Calculated properties

Formula  Symmetry  Case  Functional  Result  lab value
Li2CaF4  I4/mmm  -  r²SCAN  volume 10.5 Å³ per atom  -
TeSeO4  P21  -  r2SCAN, of the electrons alone, at long wavelengths  birefringence 0.259; refractive index 2.217  -
Ca3Au6Ga5  Immm  -  PBEsol, Reuss's bound at 300 K  Reuss bulk modulus at 300 K by PBEsol 79.2 GPa  -
cuprite-type Ag2O  -  -  r²SCAN  volume 17.9 Å³ per atom  volume = 17.50 Å³/atom (diffraction)
AcSnGe  Cmcm  -  GGA-PBEsol  resistivity at 300 K 51.3 μΩ cm  -
LiIrSb  F-43m  wavelength: 633, thickness: 10  GGA-PBEsol  contrast of the reflectance between polarisations at 633 nm 0 points; mean absorption of a small sphere in water from 400 to 700 nm 24.1 μm² per μm³; mean absorption of a small sphere in water from 700 to 1350 nm 4.8 μm² per μm³; mean ε2 of the transitions between bands from 800 to 2500 nm 22.9  -
ThAuSi  I41md  -  linear response in PBEsol  electron-phonon coupling λ 0.70  -
Cs2SeI4  I4/mmm  -  r2SCAN+rVV10  states at Fermi level 0.178 per eV per atom  -
LiAlF4  Cmmm  -  r²SCAN  electronic permittivity 1.97  -
SrCuSn2  Cmcm  -  r²SCAN  density 6.33 g/cm³; energy above competing phases -7 meV/atom; cohesive energy 3.52 eV/atom; states at Fermi level 0.33 per eV per atom  -
IrI3F2  C2/m  -  r²SCAN  width of the clear window above the lowest plasmon 1.61 eV; width of the hyperbolic range of photon energy 1.64 eV; chroma C* 3; lightness L* 73; redness a* -3; yellowness b* 0.00  -
wurtzite LiF  -  -  r2SCAN, of the electrons alone, at long wavelengths  birefringence 0.005; refractive index 1.355  LiF (cubic, Fm-3m): refractive index = 1.3915 (at 589 nm, 298 K)
SmVO4  I41/a  temperature: 300  r²SCAN  lattice thermal conductivity in its best direction at 300 K by the Boltzmann equation in r2SCAN 7.24 W/(m K); mean lattice thermal conductivity with one isotope of each element at 300 K by the Boltzmann equation in r2SCAN 6.86 W/(m K); share of the heat-carrying phonons' scattering that is by four-phonon collisions at 300 K by the Boltzmann equation in r2SCAN 3 %; free path beyond which half of the heat is carried at 300 K by the Boltzmann equation in r2SCAN 33.3 nm; lattice thermal conductivity along a at 300 K by the Boltzmann equation in r2SCAN 7.24 W/(m K); lattice thermal conductivity along b at 300 K by the Boltzmann equation in r2SCAN 7.24 W/(m K)  -
inverse spinel Mg2SnO4  Imma  -  r²SCAN  formation energy -2.50 eV per atom  -
Ba3MgTa2O9  P-3m1  -  r2SCAN+rVV10  net magnetic moment 0.00 μB per atom  -
ZrBi  Cmcm  -  r2SCAN+rVV10, for the best-conducting or the mean polarisation  energy of the lowest plasmon for the best-conducting or the mean polarisation 16.72 eV  -